Calculated properties

When the (111) surface of LuIn3 (space group Pm-3m) (5.2 Å film) is calculated with revPBE+D3(BJ), the E_vac − EF is 3.51 eV.

We ran rev-vdW-DF2 on an atomically thin sheet of TaMoS4 (tantalum molybdenum sulfide) (space group C2/m, no. 12) (2 layers) and found that its E_vac − EF is 6.18 eV.

When an atomically thin sheet of HfSeTe (space group P3m1, no. 156) (1 layer) is calculated with PBE+D3(BJ), the E_vac − EF is 4.76 eV.

We ran DFT (LDA) on the (111) surface of L12 Pd3Fe (space group Pm-3m) (11.0 Å film) and found that its E_vac − EF is 5.41 eV.

We ran DFT-r2SCAN on the (010) face of FeNiB2 (iron nickel boride) (space group P2_1/m, no. 11) (6.0 Å film) and found that its E_vac − EF is 5.31 eV.

We ran r²SCAN+SOC on Mo(110) (space group Im-3m, no. 229) (13.4 Å film) and found that its E_vac − EF is 4.56 eV. In experiments on the (110) surface of Mo (Im-3m), the work function is 4.95 eV ((110) face).

We ran DFT (LDA) on E-phase TiNiSi(001) (7.0 Å film) and found that its E_vac − EF is 3.85 eV.

When ordered Hf0.5Ti0.5Ge0.5Si1.5(100) (space group C2, no. 5) (6.5 Å film) is calculated with DFT (LDA), the E_vac − EF is 4.18 eV.

When a neutral Sb vacancy (next to 3 Se and 3 Te) in a sheet of BiSb3Te4Se2 (20-atom cell) is calculated with DFT-PBE (remark: doubtful), the E_vac − EF is 5.28 eV.

When the (100) face of Ni2InSb (nickel indium antimonide) (space group Pmn2_1, no. 31) (5.7 Å film) is calculated with DFT-PBE, the E_vac − EF is 4.50 eV.

When α-Ga(010) (7.7 Å film) is calculated with DFT-PBE, the E_vac − EF is 4.27 eV. When Ga (orthorhombic, Cmce) is measured, the work function is 4.2 eV.

When AlB2-type CrB2(11-20) (4.4 Å film) is calculated with DFT-r2SCAN (remark: doubtful), the E_vac − EF is 5.70 eV. Experiment gives CrB2 (P6/mmm) a work function of 3.36 eV.

When the (110) surface of LiAg2Cd (space group Fm-3m) (9.4 Å film) is calculated with r²SCAN+D3(BJ), the E_vac − EF is 4.00 eV.

When the (10-10) surface of Hf2ZrC3 (space group P-3m1) (11.4 Å film) is calculated with optB88-vdW, the E_vac − EF is 4.12 eV.

When the (010) face of PbCrO4 (lead chromium oxide) (space group Cmmm, no. 65) (10.1 Å film) is calculated with DFT-PBEsol, the E_vac − EF is 5.76 eV.

We ran optB88-vdW on face-centered cubic Ir(110) (8.1 Å film) and found that its E_vac − EF is 5.30 eV. Experimentally, it has a work function of 5.42 eV (fcc, single crystal, (110) face, field emission retarding potential).

We ran DFT-PBE on the (110) face of CsRbPt3S4 (cesium rubidium platinum sulfide) (space group Fmm2, no. 42) (8.3 Å film) and found that its E_vac − EF is 4.18 eV.

We ran DFT-PBEsol on the (101) face of W-Ni compound WNi (space group P4/mmm, no. 123) (10.8 Å film) and found that its E_vac − EF is 5.17 eV.

We ran DFT-PBEsol on a (001) film of NiP2 (about 14 Å thick) and found that its E_vac − EF is 4.97 eV.

When the (10-10) face of In-Sn compound InSn (space group P6_3/mmc, no. 194) (15.9 Å film) is calculated with DFT-r2SCAN, the E_vac − EF is 4.19 eV.

When ordered Ta0.5Nb0.5N(11-20) (space group P-6m2, no. 187) (4.4 Å film) is calculated with DFT-PBEsol, the E_vac − EF is 4.05 eV.

We ran DFT-PBEsol on the (101) face of Mo-Co compound Mo2Co (space group I4/mcm, no. 140) (5.5 Å film) and found that its E_vac − EF is 4.61 eV.

We ran r²SCAN+rVV10 on the (100) face of LaMnAs (lanthanum manganese arsenide) (space group P4/nmm, no. 129) (8.0 Å film) (remark: doubtful) and found that its E_vac − EF is 2.73 eV.

When rutile-type CrO2(100) (4.4 Å film) is calculated with vdW-DF-cx, the E_vac − EF is 5.77 eV.

We ran DFT-PBEsol on ZrCrCN(11-20) (space group P3m1, no. 156) (6.0 Å film) and found that its E_vac − EF is 3.09 eV.

We ran DFT-r2SCAN on the (110) face of Zn-Pb compound ZnPb (space group Pm-3m, no. 221) (7.8 Å film) and found that its E_vac − EF is 4.05 eV.

When the (11-20) face of NaCu4Sb2 (sodium copper antimonide) (space group R-3m, no. 166) (8.6 Å film) is calculated with DFT-r2SCAN, the E_vac − EF is 4.27 eV.

We ran LAK on antimony incorporated on the tungsten sublattice (Sb_W) (next to 6 Se) in a sheet of ordered WSe1.75S0.25 (25% Sb) (remark: doubtful) and found that its E_vac − EF is 5.04 eV.

When an atomically thin sheet of MoReS4 (molybdenum rhenium sulfide) (space group Cc, no. 9) (2 layers) is calculated with DFT (LDA), the E_vac − EF is 4.52 eV.

When the (001) surface of Co3Se4 (space group C2/m) (10.6 Å film) is calculated with DFT-PBEsol, the E_vac − EF is 5.05 eV.

We ran DFT (LDA) on the (11-20) face of In-Bi compound InBi (space group P6_3/mmc, no. 194) (4.3 Å film) and found that its E_vac − EF is 4.57 eV.

We ran DFT-PBE on the (111) surface of NiSi2 (space group Fm-3m) (15.6 Å film) and found that its E_vac − EF is 4.58 eV. In experiments on NiSi2 (Fm-3m), the work function is 5.03 eV.